Within PET-OMat-S (machine-learned potential), beta-LaSc₃B₄O₁₂ (space group R32) (-3% strain along the [11̄00] axis, no transverse cell relaxation) is found to have an E(ε) − E(0) of 8.849 meV atom⁻¹ and a uniaxial stress σ (positive in tension) of -8.442 GPa.
Mg14SiPb (space group Amm2) was studied in GGA-PBE, where its density of states within about 0.4 eV of the Fermi energy equals 0.414 states/eV per atom.
Within r²SCAN, MoReS₄ (space group P6̄m2) is found to have a magnetic moment of 0.14 μ_B/atom.
NaBiTe2 (space group R-3m) was studied in PW91, where its elastic stiffness coefficient c11 equals 57.04 GPa.
lead(II) sulfide (PbS) (space group P6₃/mmc) (NiAs-type before relaxation) was studied in DFT-LDA, where its volume equals 25.2 Å^3/atom. As measured, PbS (Fm-3m) has a volume of 26.15 Å³/atom (diffraction).
Sc₂GaAlN₄ (space group P4mm) was studied in GGA-PBEsol, where its volume equals 10.2 Å^3/atom.
GeSi₂O₆ (space group C222) (biaxially strained by +3% in the (010) plane, cell otherwise fixed) was studied in GGA-PBE, where its E(ε) − E(0) equals 21.46 meV atom⁻¹ and its half-trace of the in-plane stress tensor (compression negative) equals 7.301 GPa.
Within MACE-MPA-0 (machine-learned potential), Ga₂AlPAs₂ (space group P3m1) is found to have a volume of 22.6 Å^3/atom.
Within GGA-PBE, In₂GaAlO₆ (space group Cm) ((001) biaxial strain, ε = +3%) is found to have a volume of 12.8 Å^3/atom.
Within r²SCAN, Li₂TaNbO₆ (space group Fm3̄m) (P = 10 GPa) is found to have a volume of 11.6 Å^3/atom.
Within Stillinger-Weber (force field), ordered Hg₀.₂Zn₀.₈S (space group R3m) (uniaxially strained by +1% along [11̄00]) is found to have a volume of 20.9 Å^3/atom.
Within revPBE, cubic BTO (space group Pm3̄m) ((001) biaxial strain, ε = -0.8%) is found to have an E(ε) − E(0) of 1.442 meV atom⁻¹ and a half-trace of the in-plane stress tensor (compression negative) of -2.308 GPa.
Within GGA-PBEsol, CdAgCu (space group Imma) is found to have a volume of 16.4 Å^3/atom.
Within GGA-PBE, zinc-blende InSb (space group F-43m) (+2% uniaxial strain along [001]) is found to have a lowest optical phonon frequency at Γ (imaginary shown as negative) of 162.1 cm^-1.
Within LAK, IrMn (space group P4/mmm) is found to have a density of states within about 0.2 eV of the Fermi energy of 0.706 states/eV per atom, a mean magnitude of the group velocity on the Fermi surface of 5.389 10⁵ m/s and a spin polarisation of the electronic states near the Fermi level of 19.46 %.
Within HSE06@PBE, a 2D form of SnCdBi₄Te₈ is found to have a calculated bandgap of 0.57 eV.
Within WC, HfSn (space group Pm3̄m) is found to have a calculated bandgap of 0.00 eV.
ordered Ti₀.₂Zr₀.₈N (space group Immm) was studied in GGA-PBEsol, where its E_f equals -1.93 eV/atom.
lithium iodide (LiI) (space group Fm3̄m) ((001) biaxial strain, ε = -3%) was studied in GW (G₀W₀@PBE), where its calculated bandgap equals 5.81 eV. Experiment gives unstrained LiI (Fm-3m) an optical gap of 5.94 eV (lowest exciton peak).
Within optB86b-vdW, NbWS₄ (space group P6̄m2) (biaxially strained by +3% in the (0001) plane, cell otherwise fixed) is found to have a density of states within about 0.2 eV of the Fermi energy of 0.465 states/eV per atom.
ZrNb₃C₄ (space group R3̄m) (biaxially strained by +3% in the (0001) plane, cell otherwise fixed) was studied in GGA-PBE, where its mean nearest-neighbour distance equals 2.304 Å, its minimum first-shell coordination distance d_min of Nb equals 2.293 Å and its longest Nb bond length in the first coordination shell equals 2.298 Å.
Within r²SCAN, K₃Sb₂Cl₉ (space group P321) ((0001) biaxial strain, ε = -1.5%) is found to have a calculated bandgap of 2.62 eV.
monoclinic WO3 (space group P21/c) (+1% uniaxial strain along [010]) was studied in GGA-PBEsol, where its E(ε) − E(0) equals 0.207 meV atom⁻¹ and its uniaxial stress σ (positive in tension) equals -0.113 GPa.
Within MACE-MPA-0 (machine-learned potential), Mn₄Hg₃Pd (space group Im3̄m) is found to have a volume of 17.4 Å^3/atom.
Within GGA-PBE, In₃PAsSb (space group P3m1) (remark: doubtful) is found to have a Voigt–Reuss–Hill shear modulus of 20.86 GPa, an E_VRH of 54.39 GPa, an elastic stiffness coefficient c11 of 75.18 GPa, an elastic stiffness coefficient c12 of 36.41 GPa, an elastic stiffness coefficient c13 of 25.39 GPa and an elastic stiffness coefficient c33 of 90.75 GPa.
Within PET-OMat-S (machine-learned potential), Y6ScAlN8 (space group C2/m) is found to have a lowest optical phonon frequency at Γ (imaginary shown as negative) of -81.47 cm^-1.
Within GW (G₀W₀@PBE), SnGe2S3 (space group Cm) (remark: doubtful: the gap is so narrow that the bands may be crossed or inverted) is found to have a calculated bandgap of 0.09 eV.
Mn₂Co₄GeSb (space group R3̄m) ((0001) biaxial strain, ε = -2%) was studied in DFT-LDA, where its out-of-plane strain ε_⊥ for the (0001) orientation equals 1.698 %.
WTiO₄ (space group P2₁/c) was studied in GGA-PBEsol, where its volume equals 10.8 Å^3/atom.
Within GGA-PBEsol, HfTi₃C₃N (space group R3m) ((0001) biaxial strain, ε = -1.5%) is found to have a volume of 10.1 Å^3/atom.
Within PET-OMAD-S+D3(BJ) (machine-learned potential), Ga₅AlP₂As₄ (space group R3) (remark: without LO-TO splitting) is found to have an ω_max(Γ) of 412 cm^-1.
Sc7AlN8 (space group Cmmm) was studied in PET-OMAD-S (machine-learned potential), where its Voigt–Reuss–Hill shear modulus equals 160.6 GPa and its E_VRH equals 380.1 GPa.